Simulation summary

PBEsol predicts that LiMnC₂O₆ (space group No. 148) has a density of states within about 0.2 eV of the Fermi level of 0.523 states/eV per atom, a spin polarisation near the Fermi level of 100 % and a largest spin moment on one atom of 3.444 μB.
rVV10 predicts that LiSc₄Ru₂ (space group No. 166) has a density of states within about 0.2 eV of the Fermi level of 0.681 states/eV per atom.
PBEsol gives Sr2CoSbO6 (space group I4/m) (remark: not the ground state) a density of states within about 0.2 eV of the Fermi level of 0.752 states/eV per atom, a spin polarisation near the Fermi level of -62.45 % and a largest spin moment on one atom of 2.424 μB.
PBEsol predicts that Lu₃Bi₃Al₂N (space group No. 42) (with the lattice vectors of Lu₃Sc₃Al₂N) has a density of states within about 0.2 eV of the Fermi level of 0.474 states/eV per atom.
WC gives Nb₂VCr (space group No. 123) a density of states within about 0.2 eV of the Fermi level of 1.379 states/eV per atom and a mean Fermi velocity of 4.016 10⁵ m/s.
BLYP predicts that La4PdAg3 (space group Pmm2) (+1.5% biaxial strain in the (001) plane, other dimensions held) has a density of states within about 0.2 eV of the Fermi level of 1.047 states/eV per atom.
PBEsol gives CrTaNbN₃ (space group No. 156) a density of states within about 0.2 eV of the Fermi level of 0.396 states/eV per atom, a spin polarisation near the Fermi level of -17.35 % and a largest spin moment on one atom of 2.120 μB.
HSE06 gives Nb4Al3 (space group P6/mmm) a density of states within about 0.2 eV of the Fermi level of 0.516 states/eV per atom.
LDA gives Na2MoF6 (space group P-31m) (+0.75% biaxial strain in the (10-10) plane) a density of states within about 0.2 eV of the Fermi level of 0.864 states/eV per atom, a spin polarisation near the Fermi level of 100 % and a largest spin moment on one atom of 1.611 μB.
HSE06 gives CoRu₂Sb (space group No. 225) a density of states within about 0.2 eV of the Fermi level of 0.279 states/eV per atom, a spin polarisation near the Fermi level of 52.19 % and a largest spin moment on one atom of 2.210 μB.
LDA (VWN) gives Ag₉Au (space group No. 47) (remark: doubtful: the k-mesh, or the interpolation on it, may be too coarse) a density of states within about 0.2 eV of the Fermi level of 0.267 states/eV per atom.
LDA predicts that Sr₂AuAl (space group No. 160) (with the lattice vectors of Sr₂RhAl) has a density of states within about 0.2 eV of the Fermi level of 1.087 states/eV per atom and a mean Fermi velocity of 2.829 10⁵ m/s.
optB88-vdW gives MgRu₄Ga₃ (space group No. 166) a density of states within about 0.2 eV of the Fermi level of 1.034 states/eV per atom.
r²SCAN+SOC gives Sr₂MgAl₃ (space group No. 8) a density of states within about 0.2 eV of the Fermi level of 0.428 states/eV per atom.
PBEsol predicts that sodium iron trifluoride (space group No. 63) (uniaxial [010] strain of +2%) has a density of states within about 0.2 eV of the Fermi level of 0.615 states/eV per atom, a spin polarisation near the Fermi level of -100 %, a largest spin moment on one atom of 3.647 μB, an energy relative to the unstrained cell of 0.630 meV/atom and a uniaxial stress, positive in tension of 1.287 GPa. When unstrained NaFeF3 (Pnma) is measured, the ordered moment is 4.242 μB (for Fe, powder neutron diffraction).
WC predicts that BaSr₄Y₄ (space group No. 139) has a density of states within about 0.2 eV of the Fermi level of 1.798 states/eV per atom.
PBEsol gives manganese tetraboride (space group No. 58) (uniaxial [001] strain of +1.5%) a density of states within about 0.2 eV of the Fermi level of 0.173 states/eV per atom, a spin polarisation near the Fermi level of -25.70 %, a largest spin moment on one atom of 0.570 μB, an energy relative to the unstrained cell of 2.212 meV/atom and a uniaxial stress, positive in tension of 6.882 GPa.
vdW-DF3-opt1 gives InB₂P₂Sb (space group No. 156) a density of states within about 0.2 eV of the Fermi level of 0.158 states/eV per atom.
revTPSS gives Rh₃Zn₂ (space group No. 166) a density of states within about 0.2 eV of the Fermi level of 1.008 states/eV per atom.
LDA (VWN) gives Ag6HgGa (space group P4/mmm) a density of states within about 0.2 eV of the Fermi level of 0.324 states/eV per atom.
rev-vdW-DF2+SOC gives AmOBr (space group P4/nmm) (remark: doubtful) a density of states within about 0.2 eV of the Fermi level of 1.201 states/eV per atom.
revTPSS predicts that ZrAgGa (space group No. 194) has a density of states within about 0.2 eV of the Fermi level of 0.794 states/eV per atom.
r2SCAN gives Co₃Ge₂S₂ (space group No. 166) (under +4.5% shear between [0001] and [11̄00]) a density of states within about 0.2 eV of the Fermi level of 0.311 states/eV per atom, a spin polarisation near the Fermi level of 87.96 % and a largest spin moment on one atom of 0.473 μB.
BEEF-vdW predicts that Ti₃WCN₂ (space group No. 44) has a density of states within about 0.2 eV of the Fermi level of 0.444 states/eV per atom.
SCAN+rVV10 gives Ag5Au2 (space group C2/m) (-2% biaxial strain in the (100) plane) a density of states within about 0.2 eV of the Fermi level of 0.256 states/eV per atom.
WC gives BaNi3 (space group R-3m) a density of states within about 0.2 eV of the Fermi level of 0.953 states/eV per atom and a mean Fermi velocity of 2.714 10⁵ m/s.
r²SCAN-L predicts that Ti₂WPt₃ (space group No. 156) (at 3 GPa) (remark: doubtful: the average over energy may be far from the value at the Fermi level itself, and can even change the other way) has a density of states within about 0.2 eV of the Fermi level of 0.846 states/eV per atom.
r2SCAN gives Ta₃Co₃Cu₄ (space group No. 156) a density of states within about 0.2 eV of the Fermi level of 0.701 states/eV per atom, a spin polarisation near the Fermi level of -26.16 % and a largest spin moment on one atom of 1.958 μB.
optB88-vdW predicts that AgCo4Ni3 (space group P3m1) (-1.5% biaxial strain in the (0001) plane) has a density of states within about 0.2 eV of the Fermi level of 1.020 states/eV per atom, a spin polarisation near the Fermi level of -66.77 % and a largest spin moment on one atom of 1.634 μB.
r2SCAN gives Ni₃Pd (space group No. 139) a density of states within about 0.2 eV of the Fermi level of 1.271 states/eV per atom, a spin polarisation near the Fermi level of -81.91 %, a shear modulus (Hill average) of 86.84 GPa, a Young's modulus (Hill average) of 228.3 GPa, an elastic constant C11 of 284.6 GPa and an elastic constant C12 of 165.7 GPa.
r2SCAN predicts that PbNbF₆ (space group No. 225) (remark: doubtful: the average over energy may be far from the value at the Fermi level itself, and can even change the other way) has a density of states within about 0.2 eV of the Fermi level of 1.897 states/eV per atom.
r2SCAN gives Co₂Pt₂Ni₃ (space group No. 8) a density of states within about 0.2 eV of the Fermi level of 0.868 states/eV per atom, a spin polarisation near the Fermi level of -67.91 % and a largest spin moment on one atom of 2.110 μB.